DFT results

PET-OMat-S (machine-learned potential) run on Li2NiCuO4 (space group I-4m2) finished: elastic stiffness coefficient c44 = 76.86 GPa, ν (Hill average) = 0.237, polycrystalline longitudinal sound velocity = 6.825 km/s, transverse sound velocity vt of the polycrystalline aggregate = 4.005 km/s, Debye temperature ΘD from the average sound velocity = 643.8 K
DFT-PBEsol run on NbRuCo (space group Imma) finished: length of lattice vector a = 4.790 Å, unit-cell edge length b = 4.981 Å, unit cell dimension c = 6.899 Å, mass per unit volume = 10.21 g/cm³, mean nearest-neighbor separation = 2.554 Å, shortest center-to-vertex distance in the Co coordination polyhedron = 2.395 Å
DFT-PBEsol run on Li8GeO6 (space group P63cm), +0.5% uniaxial deformation along [1-100] finished: average volume per atom = 9.3 Å^3/atom; vs experimental value: unstrained Li8GeO6 (P63cm): volume = 9.37 Å³/atom (diffraction)
DFT-PBE run on CdZn2O3 (space group P3m1), (0001) biaxial strain, ε = +2% finished: strain perpendicular to the (0001) plane = -1.859 %